Calculated properties

CdHg5S2Te4 (space group P3m1) / Hartree-Fock / calculated energy gap: 5.0 eV
RuNi2Ge3 (space group P4/mmm) / SOGGA / calculated energy gap: 0.0 eV
Ta2NbB6 (space group P6/mmm) / r²SCAN / calculated energy gap: 0.0 eV
Ru₂Ge₃ (space group P4̄c2), pressure: 12 GPa / PBEsol / calculated energy gap: 0.3 eV [experimental value: Ru2Ge3 (tetragonal (high-temperature), P-4c2) at ambient pressure: band gap 0.34 eV (high-temperature phase, from resistivity, resistivity vs temperature)]
KMg₄SbBi₂ (space group P4/mmm), [001] axis strained uniaxially by +1.6% / WC / calculated energy gap: 0.7 eV
In₃PAsSb (space group Cm) / GW (G0W0@HSE06) / calculated energy gap: 0.5 eV
K₂RbCsSe₂ (space group P4mm) / HSE06 / calculated energy gap: 2.8 eV
Au₂Cs₃Cl (space group Immm) / HSE06 / calculated energy gap: 3.1 eV
InAgAuPd (space group I4̄m2), under biaxial strain of -1.2% in the (100) plane / PBEsol / calculated energy gap: 0.0 eV
GaGe₅ (space group P6̄m2) / r²SCAN+SOC / calculated energy gap: 0.0 eV
Sc₄PAsBi₂ (space group P2/m), [010], [001] shear strain component = +1.8% / LDA / calculated energy gap: 0.0 eV
ZnMg₄S₅ (space group I4̄m2), using the Mg₄ZnSe₅ cell parameters / HSE06 / calculated energy gap: 3.5 eV
strontium aluminate (SrAl₂O₄) (space group C2), under biaxial strain of +0.75% in the (010) plane / r²SCAN+D4 / calculated energy gap: 4.8 eV [experimental value: unstrained SrAl2O4 (P21): band gap 6.5 eV]
PbCdAg₂S₂Se₂ (space group Fmm2), [100], [010] shear strain component = +3.6% / HSE12+SOC (remark: doubtful) / calculated energy gap: 0.5 eV
BiSnIn₅Sb₂Te (space group P1) / HSE06 / calculated energy gap: 0.0 eV
NbGaF6 (space group R-3) / HSE06 / calculated energy gap: 4.4 eV
RuLaBa₂O₆ (space group R3̄), [112̄0] axis strained uniaxially by +2% / HISS (remark: not the ground state) / calculated energy gap: 3.2 eV
Rh₄Cr (space group I4/m), [100] axis strained uniaxially by -0.5% / r²SCAN / calculated energy gap: 0.0 eV
Al₄NbZr (space group F4̄3m), biaxially strained by +1% in the (001) plane, cell otherwise fixed / HSE06 / calculated energy gap: 0.0 eV
AlGa₅N₆ (space group P3m1) / optB88-vdW / calculated energy gap: 2.2 eV
cubic rubidium magnesium chloride / DD-r²SCANH / calculated energy gap: 7.9 eV
Ca₃MgSr₂Ba₆ (space group Imm2) / r²SCAN+SOC / calculated energy gap: 0.0 eV
zinc blende cadmium selenide (space group F4̄3m) / r²SCANh / calculated energy gap: 1.5 eV [experimental value: band gap 1.7 eV (zincblende, 300 K)]
AlSc₂GaN₄ (space group Pmmm) / HSE06 / calculated energy gap: 1.8 eV
3R-molybdenum diselenide, [112̄0] axis strained uniaxially by +0.75% / MGGAC / calculated energy gap: 1.0 eV [experimental value: MoSe2 (R3m): optical gap 1.54 eV (nanostructure, 1 layer, photoluminescence)]
CdBe3S3Se (space group Pmm2) / r²SCAN+D3(BJ) / calculated energy gap: 3.0 eV
GaCoFe₂ (space group F4̄3m) / OFR2 / calculated energy gap: 0.0 eV
IrRbSe₂ (space group R3̄m), using the KIrSe₂ cell parameters / DD-r²SCANH / calculated energy gap: 1.8 eV
PtGdInGe₂ (space group I4̄m2) / MS-PBEl / calculated energy gap: 0.0 eV
Co₃ScB₂ (space group P6/mmm), +3% uniaxial deformation along [112̄0], cell otherwise fixed / PBEsol / calculated energy gap: 0.0 eV
InAgMg₂S₄ (space group I4̄2m) / HISS / calculated energy gap: 3.3 eV
Zr6Ti4AgAu (space group I4/mmm) / r²SCAN+rVV10 / calculated energy gap: 0.0 eV